Task: estimate the DFT-PBEsol result for wurtzite cadmium telluride (P6₃mc, hexagonal).
Answer: bulk modulus 42 GPa
As measured, CdTe (4-coordinated) has a bulk modulus of 42 GPa.

Task: estimate the PET-OMat-S (machine-learned potential) result for CoRhAsBi (P3m1, trigonal).
Answer: formation energy per atom -0.07 eV per atom

Q: What does DFT-PBE give for Ba2LaNbO6 (Fm-3m)?
A: The calculated band-gap energy is 3.08 eV.

Task: estimate the CHGNet 0.3.0 (machine-learned potential) result for SnPb3S4 (Cmmm).
Answer: mean atomic volume 26.6 Å^3/atom

Q: What does PET-OMAD-S (machine-learned potential) give for B1 barium sulfide (remark: without LO-TO splitting)?
A: The highest Γ-point phonon frequency is 143 cm-1.
As measured, BaS (Fm-3m) has a highest zone-centre phonon of 150 cm⁻¹ (infrared reflection TO mode).

Task: estimate the DFT-PBE result for niobium digermanide (NbGe₂) (Fddd, orthorhombic).
Answer: total density of states (TDOS) at E_F 0.433 states/eV per atom

Q: What does DFT-r2SCAN give for InGa2Sb3 (I-4m2)?
A: The mean atomic volume is 30.9 Å^3/atom.

Q: What does LAK give for tetragonal spinel lithium zinc niobate?
A: The calculated minimum direct band gap is 4.695 eV.

Task: estimate the HSE06@PBE result for Bi2TeO6 (Cmce).
Answer: calculated band-gap energy 2.55 eV

Q: What does SevenNet-0 (machine-learned potential) give for ordered Ga₀.₅In₀.₅As₀.₅Sb₀.₅ (R3m, rhombohedral) (+4.5% uniaxial strain along [0001])?
A: The mean atomic volume is 30.4 Å^3/atom.

Task: estimate the SCAN result for TiAlO₃ (R3̄, rhombohedral) (remark: doubtful: it includes the strain energy of another functional's geometry).
Answer: formation energy per atom -3.27 eV per atom

Q: What does DFT-PBE give for strontium yttrium niobate (Sr₂YNbO₆) (P4/mmm, tetragonal) (remark: doubtful)?
A: The average electron effective mass is 0.46 mₑ.